DFT results

According to rev-vdW-DF2, S-site P (PS) (site 3 of 3) in Hf2S3Se [P3m1, no. 156] (1 in 12) (remark: doubtful) has a total spin moment per cell of 0.007 μB and a highest spin magnetic moment among all atomic sites of 0.001 μB. At the PBEsol level, TlSe-type TlS shows a formation energy of -0.22 eV per atom. Measurements on it find a formation enthalpy of -52.72 kJ/mol, or -0.2732 eV/atom (298 K). According to PET-OMAD-S (machine-learned potential), L12 TiZn3 has a volume per atom of 14.3 Å³/atom. Experimentally, TiZn3 (Pm-3m) has a volume of 15.20 Å³/atom (diffraction). At the PW91 level, a 2D slab of WMo2S6 [Cm, no. 8] (2 layers) (remark: doubtful) shows an E_vac − E_CBM of 4.25 eV. At the rev-vdW-DF2 level, a 2D slab of CrPCl [P3m1, no. 156] (4 layers) shows a cleavage energy of 0.44 J m⁻². At the r²SCANh level, HfSn3O8 [C222] shows a calculated max. energy gap near EF of 4.013 eV and a calculated E_LUMO − E_HOMO of 4.013 eV. According to r2SCAN, CaMgO4 [P21/c, no. 14] has a hole effective mass (harmonic mean over directions) of 2.024 m0. At the PBEsol level, the (11-20) face of 2H delafossite AgCoO2 (4.3 Å film) shows a work function of 4.63 eV. According to PBEsol, TaVRu2 [P4/mmm] has an a-axis length of 2.927 angstrom, a length of lattice vector c of 6.695 angstrom, a ρ_calc of 12.56 g/cm^3, a mean nearest-neighbor separation of 2.603 angstrom and a shortest interatomic distance of 2.539 angstrom. According to PBEsol, the (101) face of BeTa2 [I4/mcm, no. 140] (5.7 Å film) has a work function of 4.21 eV. According to r2SCAN, Bi-site Sn (SnBi) (7-fold site) in MnBi2Se4 [P-1, no. 2] (1 in 8) (remark: not the ground state) has an a-axis length of 4.070 angstrom, a b lattice parameter of 6.920 angstrom, a length of lattice vector c of 14.15 angstrom, an average of the 7 shortest interatomic distances from the doping site of 3.141 angstrom and a volumetric strain based on volume per atom of -1.063 %. At the LDA level, the (100) face of WTiO4 [I-4m2, no. 119] (7.8 Å film) shows a calculated bandgap energy of 0.00 eV. At the r2SCAN level, the (0001) face of Ni3S2 [R32, no. 155] (4.8 Å film) shows a N(E) within ~0.2 eV of EF of 1.167 states/eV per atom. At the PBE level, a neutral missing Ta atom (VTa) in TiTaSi2 [Immm, no. 71] (under +1% of biaxial strain in the (010) plane (on the ordered crystal's own axes), 32-atom cell) shows a mean outward displacement of first-shell atoms from the defect site of -0.013 angstrom and a maximum host-atom displacement of 0.117 angstrom. According to WC, a neutral O vacancy (site 8 of 10) in Ta3NbO10 [Pm] (28-atom cell, from the pure elements) (remark: doubtful: it includes the strain energy of another functional's geometry) has a defect formation energy of 6.17 eV. According to r2SCAN, a neutral Ga vacancy (site 5 of 5) in Ga5P3AsSb [Cm] (30-atom cell) has a mean outward displacement of first-shell atoms from the defect site of -0.515 angstrom and a maximum host-atom displacement of 2.113 angstrom. At the r2SCAN level, the (100) face of CoMnCTe [Pmn21, no. 31] (8.8 Å film) (remark: doubtful) shows a work function of 4.73 eV. At the PET-OMat-S+D3(BJ) (machine-learned potential) level, Rb2Au2I3Cl3 [P1, no. 1] shows a volume per atom of 34.8 Å³/atom. According to PBEsol, a thin film exposing the (100) face of HfTiGeSi3 (about 9 Å thick (on the ordered crystal's own axes), with Pd for the outermost Ge) has a calculated bandgap energy of 0.00 eV. According to rSCAN, I substituting for Te in rock-salt SrTe [Fm-3m] (1 in 16) (remark: doubtful: it includes the strain energy of another functional's geometry) has an energy of substitution of 0.87 eV. According to PBEsol, a 2D slab of Al2SeS [R3m, no. 160] (1 layer) (remark: doubtful) has an E_vac − E_CBM of 4.04 eV. According to PBEsol, the (110) face of rocksalt SnSe [Fm-3m, no. 225] (8.4 Å film) has a surface energy of 0.32 J m⁻². At the vdW-DF-cx level, the (100) surface of rutile VO2 [P42/mnm] (6.9 Å film) (remark: doubtful: it includes the strain energy of another functional's geometry) shows a surface energy of 1.05 J m⁻². According to r2SCAN, the (110) surface of Hf4NbC5 [I4/mmm] (9.1 Å film) has a N(E) within ~0.2 eV of EF of 0.186 states/eV per atom. At the PBEsol level, the (11-20) face of HfNbCN [P3m1, no. 156] (9.3 Å film) shows a N(E) within ~0.2 eV of EF of 0.536 states/eV per atom. At the r2SCAN level, the (001) face of LaNiSi2 [Cmcm, no. 63] (8.2 Å film) shows a surface energy of 1.36 J m⁻². At the PBEsol level, Sn [Cmcm] shows a maximum zone-centre vibrational frequency of the computational cell of 189.0 1/cm. At the LDA level, SnGe [F-43m, no. 216] shows a N(E) within ~0.4 eV of EF of 0.063 states/eV per atom. According to PBE+D3, the (11-20) surface of Al2NP [R3m] (6.9 Å film) (remark: doubtful: it includes the strain energy of another functional's geometry) has a surface energy of 0.69 J m⁻². At the PBE level, a thin film exposing the (001) face of CoAl2 (about 8 Å thick, with Ga for the outermost Al) shows a N(E) within ~0.2 eV of EF of 0.417 states/eV per atom, a spin polarization ratio near the Fermi energy of 27.06 % and a highest spin magnetic moment among all atomic sites of 1.014 μB. According to rev-vdW-DF2, BiSb3Se2Te4 [Pm, no. 6] (remark: doubtful: it includes the strain energy of another functional's geometry) has a formation energy of -0.18 eV per atom. At the PBEsol level, the (010) face of PdNiGe2 [Pmc21, no. 26] (6.0 Å film) shows a N(E) within ~0.2 eV of EF of 0.584 states/eV per atom.